Computed values

* CaNi2O4 (#62): r2SCAN shear modulus of elasticity 65 GPa, elastic modulus (E) 176 GPa
* Y4Sc3Mg (#187), start: r²SCAN: G₀W₀@r2SCAN τ_e at 2 eV (G₀W₀) 2.7 fs, single-shot GW inelastic MFP of excited electrons at 2 eV 0.4 nm, inelastic lifetime τ of 2 eV holes in the G0W0 approximation 1.5 fs, G0W0 hole inelastic mean free path at 2 eV 0.6 nm, single-shot GW inelastic MFP of excited electrons at 5 eV 0.2 nm
* CdZnAs4 (F222), temperature: 900, bands: hse06, carriers: holes, doping: 19: AMSET without the carriers' screening of phonons (r2SCAN's bands fitted to HSE06's, with spin-orbit coupling) AMSET hole drift mobility at T = 900 K 19 cm² V⁻¹ s⁻¹, μ_h (AMSET, 900 K, second-best axis) 19 cm² V⁻¹ s⁻¹, polar optical phonon (POP) fraction of intrinsic hole scattering at 900 K 95 %, Fröhlich scattering rate for holes in the pristine material at 900 K 124.9 per ps, μ_p from AMSET at 900 K and 10¹⁹ holes/cm³ 17 cm² V⁻¹ s⁻¹, AMSET electrical conductivity at 900 K for a hole concentration of 10¹⁹ cm⁻³ 28 S/cm
* Rb10Pt9S14 (#160): r2SCAN magnetic moment 0.00 μB/atom
* CrNbO4 (#109): r2SCAN+U theoretical energy band gap 2.27 eV; vs measured: CrNbO4 (alloy, P42/mnm): band gap 2.39 eV (UV-vis diffuse reflectance)
* W2SiS6 (P-3m1): optB86b-vdW magnetic moment 0.00 μB/atom
* Cs2HgZn2SiTe6 (#15): r2SCAN+rVV10 shear modulus of elasticity 9 GPa, elastic modulus (E) 24 GPa
* Te8S (#5), temperature: 300: r2SCAN+rVV10 max. principal κ_L (300 K, BTE, r2SCAN) 1.53 W m-1 K-1, direction-averaged phonon thermal conductivity of the isotopically pure crystal at room temperature from the Boltzmann transport equation with r2SCAN 1.03 W m-1 K-1, four-phonon (4ph) share of scattering among the phonons responsible for heat transport at room temperature from the Peierls–Boltzmann equation in r2SCAN 10.2 %, phonon mean free path at 50% cumulative lattice thermal conductivity at room temperature (BTE, r2SCAN) 17.8 nm, lattice thermal conductivity along the a axis at room temperature from the Boltzmann transport equation with r2SCAN 0.91 W m-1 K-1, BTE-calculated b-direction phonon thermal conductivity κ_ph at room temperature in r2SCAN 0.84 W m-1 K-1
* Al9Bi2Sb9 (#160): HSE06 theoretical E_g^dir 1.26 eV
* RbAuS (#63): r2SCAN cell volume per atom 30.5 Å3/atom; vs measured: volume 29.63 Å³/atom (diffraction)
* La3RuN5(102) (#130): r2SCAN+rVV10 E_vac − E_F 2.46 eV
* Ca2ZnSiTe (#194), temperature: 300: r2SCAN (remark: without scattering by electrons) max. principal κ_L (300 K, BTE, r2SCAN) 4.77 W m-1 K-1, direction-averaged phonon thermal conductivity of the isotopically pure crystal at room temperature from the Boltzmann transport equation with r2SCAN 4.43 W m-1 K-1, lattice thermal conductivity along the a axis at room temperature from the Boltzmann transport equation with r2SCAN 4.77 W m-1 K-1, BTE-calculated b-direction phonon thermal conductivity κ_ph at room temperature in r2SCAN 4.77 W m-1 K-1, lattice contribution to the c-axis thermal conductivity at room temperature from Boltzmann transport theory at the r2SCAN level 3.19 W m-1 K-1